First-principles data

| formula | symmetry | case | functional | remark | volume [Å³/atom] | experiment |
|---|---|---|---|---|---|---|
| monoclinic ordered Sc0.625Al0.375N | Pm, No. 6 | biaxially strained by -0.8% in the (001) plane | DFT (PBE) | - | 10.3 | - |
| cubic YAu2Tl intermetallic | Fm-3m, No. 225 | under 1 GPa | PET-OMat-S (machine-learned potential) | - | 22.0 | - |
| monoclinic copper platinum iron oxide (CuPt2FeO4) | C2/m, No. 12 | - | PET-OMat-S (machine-learned potential) | doubtful: it relaxed to a cell whose proportions differ from the given one's by over 8% | 11.6 | - |
| trigonal C4Ge2Si5Sn | P3m1, No. 156 | - | PET-OMat-S (machine-learned potential) | - | 14.6 | - |
| TiVO4 | Cmmm | - | CHGNet 0.3.0 (machine-learned potential) | - | 10.5 | - |
| YCu3Te3 | R-3 | - | DFT (PBEsol) | - | 22.8 | - |
| orthorhombic C3Ge5 | Amm2, No. 38 | under 15 GPa | LAK | - | 13.4 | - |
| Heusler Ag2InLi | - | - | DFT (r2SCAN) | - | 17.8 | volume 17.72 Å³/atom (diffraction) |
| cubic cobalt nickel silicide (Co3NiSi8) | Pm-3m, No. 221 | uniaxial [110] strain of -1% | GFN1-xTB (tight binding) | - | 13.9 | - |
| cubic ordered Al0.75In0.25 | Pm-3m, No. 221 | - | MACE-MPA-0 (machine-learned potential) | - | 18.8 | - |
| trigonal tin oxide (SnO2) | P3221, No. 154 | - | SevenNet-0 (machine-learned potential) | - | 17.7 | SnO2 (P42/mnm): volume 11.97 Å³/atom (diffraction) |
| MoRu | P-6m2 | +2.4% biaxial strain in the (0001) plane | DFT (PBEsol) | - | 14.8 | - |
| monoclinic Al2GaN2P | P21, No. 4 | - | PBEsol+D3 | - | 13.4 | - |
| tetragonal platinum silicide (PtSi) | P4/nmm, No. 129 | - | optB88-vdW | - | 15.2 | PtSi (Pnma): volume 14.79 Å³/atom (diffraction) |
| monoclinic CGeSi6 | Pm, No. 6 | biaxially strained by -4.5% in the (001) plane | DFT (PBE) | - | 17.0 | - |
| InP | R-3m | - | PET-MAD-S 1.6 (machine-learned potential) | - | 25.8 | InP (F-43m): volume 25.03 Å³/atom (diffraction) |
| monoclinic silver gallium aluminum oxide (Ag2GaAlO4) | C2/m, No. 12 | - | RPBE | - | 11.7 | - |
| wurtzite AlP | P63mc | +3% uniaxial strain along [1-100] | DFT (PBE) | - | 21.2 | - |
| rhombohedral LaGaO3 | R-3c | - | DFT (PBEsol) | - | 11.7 | volume 11.91 Å³/atom (diffraction) |
| ilmenite-type BiNaO3 | - | under 3 GPa | PET-MAD-S 1.6 (machine-learned potential) | - | 13.7 | BiNaO3 (R-3) at ambient pressure: volume 14.30 Å³/atom (diffraction) |
| Hg4S2SeTe | P3m1 | P3m1 order with 30% unlike pairs | PBE+D3 | - | 29.6 | - |
| α-NiS | P63/mmc, No. 194 | - | PET-OMat-S (machine-learned potential) | - | 13.3 | volume 13.71 Å³/atom (300 K, diffraction) |
| cubic cobalt copper aluminum oxide (CoCuAl4O8) | F-43m, No. 216 | - | DFT (PBEsol) | - | 9.4 | - |
| cubic vanadium ruthenium silicide (VRuSi) | F-43m, No. 216 | - | DFT (LDA) | - | 14.9 | - |
| trigonal copper gallium aluminum oxide (Cu2GaAlO4) | P-3m1, No. 164 | - | DFT (LDA) | - | 10.2 | - |
| stannite Cu2HgGeS4 | I-42m | - | SevenNet-0+D3(BJ) (machine-learned potential) | - | 19.7 | volume 19.84 Å³/atom (diffraction) |
| orthorhombic titanium vanadium cobalt silicide (TiVCo2Si2) | Pmn21, No. 31 | biaxially strained by -1.5% in the (001) plane | PET-MAD-S 1.6 (machine-learned potential) | - | 12.0 | - |
| tetragonal hafnium niobium oxide (HfNbO4) | P-4m2, No. 115 | uniaxial [100] strain of +0.75% | DFT (PBEsol) | - | 10.6 | - |
| orthorhombic Co3NiSn2 intermetallic | Amm2, No. 38 | - | PET-OMat-S (machine-learned potential) | - | 14.0 | - |
| Sn3Si5 | R3m | -2% biaxial strain in the (0001) plane | PET-OMat-S (machine-learned potential) | - | 25.1 | - |
| hexagonal lanthanum vanadium germanide (LaVGe3) | P63/mmc, No. 194 | - | MACE-MPA-0 (machine-learned potential) | - | 19.2 | - |
| trigonal CoINiSb | P3m1, No. 156 | - | DFT (LDA) | - | 21.3 | - |